DFT results

compound	space group	system	method	remark	result	lab value
OsS₂I₁₂	C2/m, #12	-	vdW-DF-C09	-	largest local spin magnetic moment μ_spin 1.035 μ_B	-
CsRbMgCrH₆	P3m1, #156	spins antiparallel between neighbouring (101̄0) planes	TASK	-	largest local spin magnetic moment μ_spin 2.130 μ_B	-
FeBi₂F₈	C2/m, #12	(001) biaxial strain, ε = +0.5%	r²SCAN+rVV10	-	largest local spin magnetic moment μ_spin 3.524 μ_B; E_strained − E_unstrained 0.250 meV/atom; half-trace of the in-plane stress tensor (compression negative) 0.555 GPa	-
Ca₂MnBiO₆	C2/m, #12	-2.4% [010] uniaxial strain, lateral dimensions fixed	HSE06	-	largest local spin magnetic moment μ_spin 3.149 μ_B	-
K₂NiF₄	I4/mmm, #139	-	HSE06	not the ground state	largest local spin magnetic moment μ_spin 1.766 μ_B	ordered moment 2 μB (K2NiF4 type, for Ni)
VPt2S6	R-3	spins alternating (0001) planes	LDA	-	largest local spin magnetic moment μ_spin 1.134 μ_B	-
Mg₃Dy	Fm3̄m, #225	-	LDA	not the ground state	largest local spin magnetic moment μ_spin 4.622 μ_B	-
NdGaO₃	Pnma, #62	-	PBE0	-	largest local spin magnetic moment μ_spin 2.836 μ_B	ordered moment 1.1 μB (for Nd, powder neutron diffraction)
Ca3NiMnO6	R-3c	-3.6% biaxial strain in the (11-20) plane	LAK	not the ground state	largest local spin magnetic moment μ_spin 2.723 μ_B	unstrained Ca3NiMnO6 (R-3c): ordered moment 2.2 μB (for Mn, neutron powder diffraction)
La2NiO4	Cmce	-	HSE06	doubtful: the run may have ended in a false, metastable or unconverged electronic or spin state	largest local spin magnetic moment μ_spin 0.491 μ_B	ordered moment 1.7 μB (for Ni, roughly, by neutron diffraction)
CuOF	C2/m, #12	at the lattice parameters of AgOF	GGA-PBEsol	-	largest local spin magnetic moment μ_spin 0.412 μ_B	-
KMnBiCl₆	P312, #149	spins antiparallel between neighbouring (101̄1) planes	HSE06	-	largest local spin magnetic moment μ_spin 4.577 μ_B	-